Computed values

Crystal	Space group	System	Theory	Remark	Result	observed
GaSBr	Pmmn	-3.6% uniaxial strain along [010]	revPBE+D3	-	volume per atom 23.2 Å³/atom	-
BaPd2CTe	P4mm	-	PET-MAD-S 1.6 (machine-learned potential)	-	polycrystalline shear modulus in the Voigt-Reuss-Hill approximation 24.25 GPa; E_Hill 64.63 GPa; elastic constant C11 95.32 GPa; elastic constant C12 40.08 GPa; elastic constant C13 54.95 GPa; elastic constant C33 88.61 GPa	-
W2Mn3Si	P6_3/mmc	under uniaxial strain of -2.4% in the [0001] direction	PBEsol	-	lattice parameter along the a axis 4.766 Å; c 7.464 Å; mass per unit volume 12.68 g/cm^3; mean distance to the closest neighbouring atom 2.441 Å; minimum first-shell coordination distance d_min of Si 2.345 Å; maximum first-shell Si–neighbour separation r_max 2.345 Å	-
In2GaAlN4	P3m1	-	PBE	-	elastic constant C33 289.8 GPa; elastic constant C44 58.20 GPa	-
Au3Ag3Sn2	Pmm2	-	PBEsol	-	mass per unit volume 13.06 g/cm^3; mean distance to the closest neighbouring atom 2.921 Å; lattice parameter along the a axis 4.793 Å; cell length b 5.922 Å; c 5.161 Å; average distance from the Au site to its 12 nearest neighbors 2.958 Å	-
beta-quartz silica	-	under uniaxial strain of -0.5% in the [0001] direction	PBE0@PBE	-	theoretical band gap 8.15 eV	unstrained SiO2 (phase not stated): band gap = 9.0 eV (indirect)
MnNiCl2I2	Cm	under uniaxial strain of +0.8% in the [001] direction	rev-vdW-DF2	-	volume per atom 25.8 Å³/atom	-
In3GaAs4	R3m	-	r²SCAN	without LO-TO splitting	highest phonon wavenumber at q = 0 (without LO–TO splitting) 253 cm^-1	-
hexagonal tungsten disilicide	P6_222	biaxial ε∥ = +1.5%, (10-10) plane	B3LYP	-	theoretical Eg^dir 1.481 eV	-
EuMg2Bi2	P-3m1	-	PBEsol	-	heat of formation -0.59 eV atom⁻¹	-
Sn4S5Se3	Cm	-2.4% uniaxial strain along [010]	HSE06@PBE	-	theoretical Eg^dir 1.078 eV	unstrained SnS1.25Se0.75 (alloy, P-3m1): optical gap = 1.71 eV (300 K, piezoreflectance)
Li2ClBr	R-3m	+0.75% shear strain between [1-100] and [0001]	LDA	-	energy difference ΔE with respect to the unstrained lattice 0.075 meV atom⁻¹; shearing stress (τ) 0.185 GPa	-
SiSn	Pmma	biaxial ε∥ = +1.5%, (001) plane	PBE	doubtful	density of electronic states g(E) within roughly 0.2 eV on either side of the Fermi level 0.061 states/eV per atom	-
Pb2SSe	P4mm	-	rVV10	-	volume per atom 29.0 Å³/atom	-
InGaPAs	P3m1	-	PET-OMAD-S (machine-learned potential)	-	lowest zone-centre optic mode frequency (negative when imaginary) 48.21 cm^-1	-
CaFe2Si2O8	P-3c1	-	PBE+U	-	volume per atom 14.1 Å³/atom	-
MgHg3Se2Te2	P3m1	-	PBEsol	-	mass per unit volume 6.893 g/cm^3; mean distance to the closest neighbouring atom 2.709 Å; lattice parameter along the a axis 4.457 Å; c 29.10 Å; average distance from the Hg site to its 4 nearest neighbors 2.734 Å	-
TiGeSi	P2	external pressure of 8 GPa	PBE	-	maximum first-shell Si–neighbour separation r_max 3.232 Å; relative volume change -5.529 %	-
AlB3P4	Amm2	-	optB86b-vdW	-	hole effective mass (harmonic mean over directions) 0.499 m_e	-
BaSrZrHfO6	F-43m	-	PBEsol	-	volume per atom 14.3 Å³/atom	-
Mn9Zn3O16	C2	-	PBE+U	-	magnetization M 0.18 Bohr magnetons per atom	-
TiWO5	Pmn2_1	biaxial ε∥ = -0.5%, (001) plane	PET-OMAD-S (machine-learned potential)	-	energy difference ΔE with respect to the unstrained lattice 0.546 meV atom⁻¹; mean in-plane stress (negative in compression) -1.350 GPa	-
wurtzite indium antimonide	-	under uniaxial strain of +1.6% in the [1-100] direction	PBE	without LO-TO splitting	highest phonon wavenumber at q = 0 (without LO–TO splitting) 165 cm^-1	unstrained InSb (F-43m): highest zone-centre phonon = 184.8 cm⁻¹
AuAl	R-3m	-	SCAN	-	density of electronic states g(E) within roughly 0.2 eV on either side of the Fermi level 0.325 states/eV per atom; average Fermi velocity 11.20 10⁵ m/s	-